* Cr5B2P in I4/mcm: r2SCAN meta-GGA site moments (B) -0.07 μB, site moments (P) -0.06 μB
* rhombohedral F6RuY in R-3: r2SCAN meta-GGA site moments (Ru) 0.65 μB
* monoclinic Fe2InNi8 in C2/m: r2SCAN meta-GGA site moments (Fe) 3.10 μB, site moments (In) -0.03 μB
* hexagonal Bi2Hf3VZr3 in P-62m: r2SCAN meta-GGA site moments (V) 0.88 μB
* Ni4Rh4Pt in I4/mmm: r2SCAN meta-GGA site moments (Ni) 0.99 μB, site moments (Rh) 0.94 μB, site moments (Pt) 0.47 μB
* orthorhombic FeMn2Pt5 in Cmmm: r2SCAN meta-GGA site moments (Mn) 4.03 μB, site moments (Fe) -3.47 μB
* tetragonal Fe2Si2U in I4/mmm: r2SCAN meta-GGA site moments (U) -2.26 μB, site moments (Fe) 2.53 μB, site moments (Si) -0.03 μB
* Pa2ClF8 in C2/m: r2SCAN meta-GGA site moments (Pa) 0.38 μB
* cubic PbVO3 in Pm-3m: r2SCAN+U site moments (V) 0.93 μB, site moments (O) -0.06 μB
* cubic CoFeGeMn in F-43m: r2SCAN meta-GGA site moments (Mn) 2.97 μB, site moments (Fe) 0.21 μB, site moments (Co) 1.04 μB; vs experiment: ordered moment = 1.95 μB (polycrystal, for Mn, 295 K, XMCD sum rules), ordered moment = 0.82 μB (polycrystal, for Co, 295 K, XMCD sum rules)
* MnPt5Ag2 in I4/mmm: r2SCAN meta-GGA site moments (Mn) 4.09 μB
* tetragonal AlCoGaIr in P4mm: r2SCAN meta-GGA site moments (Co) 0.71 μB, site moments (Ir) -0.09 μB
* Tl2MnV2Te6 in C2/m: r2SCAN+rVV10 site moments (Mn) 3.85 μB, site moments (V) 2.09 μB
* PuB2O6 in C2: r2SCAN+rVV10 site moments (Pu) 1.64 μB
* KEu(SO4)2 in P-3m1: r2SCAN meta-GGA site moments (Eu) 5.98 μB
* Ni7Ir2Cu2 in P-1: r2SCAN meta-GGA site moments (Ir) 0.61 μB, site moments (Cu) 0.07 μB
* MgMnV4O12 in P1: r2SCAN+U site moments (Mn) 3.38 μB
* orthorhombic LaO6Rh2Sr in Imm2: r2SCAN meta-GGA site moments (Rh) 0.28 μB
* NbNi4Ir in F-43m: r2SCAN meta-GGA site moments (Nb) -0.09 μB, site moments (Ni) 0.44 μB, site moments (Ir) 0.29 μB
* Na4U3NpN8 in R-3m: r2SCAN meta-GGA site moments (Np) 2.57 μB
* trigonal Cl6LiPbPu in P-31c: r2SCAN+rVV10 site moments (Pu) 4.70 μB
* ZnCoMnF6 in P-31c: r2SCAN+U site moments (Co) -2.64 μB, site moments (Mn) 4.30 μB
* monoclinic C10H24N2NiO6 in C2: r2SCAN+rVV10 site moments (Ni) 1.66 μB
* monoclinic CeLaRb2S4 in P2/m: r2SCAN+rVV10 site moments (Ce) 1.00 μB
* orthorhombic Ga3MnV12 in Pmmm: r2SCAN meta-GGA site moments (Mn) -2.35 μB
* C10H8CaCuO11 in C2/c: r2SCAN+rVV10 site moments (Cu) 0.72 μB
* tetragonal Al3Ni12Ti in P4/mmm: r2SCAN meta-GGA site moments (Ti) -0.10 μB
* monoclinic CLa6Si2 in P21/c: r2SCAN meta-GGA site moments (C) -0.06 μB
* rhombohedral Cl18K2LaNb6 in R-3: r2SCAN meta-GGA site moments (Nb) 0.10 μB
* orthorhombic AuSb2Sc5 in Pbam: r2SCAN meta-GGA site moments (Sb) -0.03 μB
* triclinic Co2CuFe3O24P6 in P1: r2SCAN+U site moments (Cu) -1.07 μB
* rhombohedral Mn3NiZr2 in R-3m: r2SCAN meta-GGA site moments (Zr) -0.85 μB, site moments (Mn) 3.23 μB, site moments (Ni) 0.56 μB